crystal, symmetry, system, functional, remark, result, measured
CaGeNiPdSi, P4/nmm, "superlattice, 1/1 stacking", DFT (r2SCAN), -, formation energy from the elements -0.67 eV per atom, -
SnV, P6/mmm, -, RPA@r2SCAN, -, formation energy from the elements -0.15 eV per atom, -
L12-ordered CoPt₃, -, -, rVV10, -, magnetization M 0.75 μ_B/atom, saturation moment per atom 0.61 μB
L21 Co₂MnSi, -, -, DFT (PBEsol), -, magnetization M 1.25 μ_B/atom, "saturation moment per atom 1.25 μB (Heusler L2_1, low temperature magnetometry)"
TaSi2, Pnma, -, DFT (PBEsol), -, DOS within ~0.4 eV of E_F 0.436 states/eV per atom, -
ordered Mg₀.₇₅Zn₀.₂₅S, P-43m, -, PBEsol+D3, -, median ħω of optical transitions 6.653 eV, -
C11b Cr2Al, I4/mmm, -, PET-OMat-S (machine-learned potential), -, volume per atom 12.9 Å³ per atom, -
Fe₂NbNi₄Ta, P4/mmm, "superlattice, 1/1 stacking", PBEsol+DMFT, -, largest paramagnetic-state d-shell local moment at long times 0.591 μB; largest instantaneous d-electron local moment 1.811 μB; quasiparticle mass renormalization 1.611, -
AgAuV, Cm, "superlattice, 1/1 stacking", DFT (PBEsol), -, volume per atom 15.7 Å³ per atom, -
Fe₃Ru, P6₃/mmc, -, SevenNet-0 (machine-learned potential), -, volume per atom 11.8 Å³ per atom, -
AuTi₂, I4/mmm, -, DFT (PBEsol), -, formation energy from the elements -0.37 eV per atom, -
ordered Ta₁.₅Nb₁.₅Te, R32, "superlattice, 1/1 stacking", DFT (r2SCAN), -, formation energy from the elements -0.09 eV per atom, -
AsCsCu₃KPRb, R3m, "superlattice, 1/1 stacking", DFT (PBEsol), -, volume per atom 26.4 Å³ per atom, -
CoAuCuIn, P42/mmc, -, DFT (r2SCAN), not the ground state; doubtful, volume per atom 14.7 Å³ per atom, -
hexagonal La₂O₃, P-3m1, -, TPSS, doubtful: it includes the strain energy of another functional's geometry, formation energy from the elements -3.47 eV per atom, "formation enthalpy -1793.7 kJ/mol (A-type, 298 K)"
GeZr₂, I4/mcm, -, DFT (PBEsol), -, Debye temperature from elastic constants 431.2 K, -
PtSi₂Y, Cmcm, -, PET-OMAD-S (machine-learned potential), -, G_H 44.05 GPa; Hill-averaged Young's modulus 118.5 GPa; isotropic Poisson ratio (VRH) 0.345; longitudinal wave speed c_L in a polycrystal 4.828 km s⁻¹; polycrystalline transverse sound velocity 2.350 km s⁻¹; Debye temperature from elastic constants 301.6 K, -
Hg₃S₂Te₂Zn, P3m1, -, WC, -, formation energy from the elements -0.23 eV per atom, -
CrFeIr2, P2/m, 2 + 2 superlattice, SevenNet-0 (machine-learned potential), -, G_H 71.60 GPa; Hill-averaged Young's modulus 198.8 GPa; isotropic Poisson ratio (VRH) 0.388; longitudinal wave speed c_L in a polycrystal 5.003 km s⁻¹; polycrystalline transverse sound velocity 2.138 km s⁻¹; Debye temperature from elastic constants 305.6 K, -
Y4C2SeS, R3m, 1 + 1 superlattice, DFT (PBEsol), -, volume per atom 19.1 Å³ per atom, -
AsBSi₂, I-42d, -, DFT (PBEsol), -, formation energy from the elements -0.06 eV per atom, -
BrClH₂O₂Pb₂, P3m1, -, DFT (PBEsol), -, absorption edge at α = 10 μm⁻¹ 3.449 eV; 589 nm reflectivity 17.71 %; RI at 589 nm 2.453; extinction coefficient at 589 nm 0.000; RI at 193 nm 1.851; extinction coefficient at 193 nm 1.611, -
2H-NbS2, P63/mmc, -, rSCAN, doubtful: it includes the strain energy of another functional's geometry, formation energy from the elements -1.24 eV per atom, NbS2 (phase not stated): formation enthalpy -356 kJ/mol (298.15 K)
In₄PtRh, Pmmn, "superlattice, 2/2 stacking", PBEsol+DMFT, -, largest paramagnetic-state d-shell local moment at long times 0.000 μB; largest instantaneous d-electron local moment 1.103 μB; quasiparticle mass renormalization 1.031, -
Cl₄Li₂Mn, Cmmm, -, DFT (r2SCAN), doubtful, directionally averaged hole effective mass (harmonic mean) 2.036 m_0, -
CrAu5, Cmmm, -, DFT (PBEsol), -, formation energy from the elements 0.05 eV per atom, -
BiCs₂S₄Sb, R3m, "superlattice, 2/2 stacking", hybrid DFT (HSE06), -, density ρ 5.035 g cm⁻³; mean NN distance 2.981 Å; unit-cell edge length a 4.127 Å; unit-cell parameter c 97.26 Å; average bond length from Bi to its 6 closest atoms 2.845 Å; average bond length from Sb to its 6 closest atoms 2.802 Å, -
CaC2-type BaO₂, -, -, DFT-LDA, doubtful: it includes the strain energy of another functional's geometry, formation energy from the elements -2.20 eV per atom, "formation enthalpy -634.3 kJ/mol (single crystal, 298 K)"
LuCrO4, I41/amd, -, DFT (r2SCAN), -, formation energy from the elements -2.77 eV per atom, -
ordered YZn₀.₅Mg₀.₅, P4/mmm, -, DFT (PBEsol), -, volume per atom 24.2 Å³ per atom, -
Sc2Se3, -, "sheet, two layers, parallel, Se over Sc", N12-SX, -, calculated E_g^dir 2.865 eV, -
AsIr₂LaSi, I4mm, -, optB88-vdW, -, DOS within ~0.4 eV of E_F 0.435 states/eV per atom, -